Formula; Space group; System; Method; Remark; Result; measured
tetragonal Ba9SrTi10O30; P4; -; r2SCAN+D4; -; volume per atom 12.8 Å3/atom; -
α-manganese sulfide; Fm-3m; -; PBE+D3; "D3 may have made this false; in its own antiferromagnetic order"; magnetic moment per atom 0.00 Bohr magnetons per atom; -
orthorhombic KV2O4(IO3)3; Ima2; -; r2SCAN+D4; -; calculated band-gap energy 1.82 eV; -
tetragonal Cs2Hg6S7; P42nm; structure from r2SCAN with the rVV10 vdW correction; GLLB-SC; -; calculated smallest valence-to-conduction band separation at the same k-point 1.57 eV; band gap 1.63 eV (single crystal, direct, undoped)
CsIO3; R3m; -; r2SCANh; -; volume per atom 20.5 Å3/atom; volume 20.37 Å³/atom (296 K, diffraction)
hexagonal YAuGe; P63mc; -; PBE+D3; -; formation energy -0.89 eV atom⁻¹; -
hexagonal thallium (Tl); P63/mmc; -; revTPSS; -; volume per atom 28.6 Å3/atom; volume 28.04 Å³/atom (5 K, diffraction)
D03 Fe3Ga; -; -; LAK; -; cell length a 5.942 angstrom; a = 5.812 Å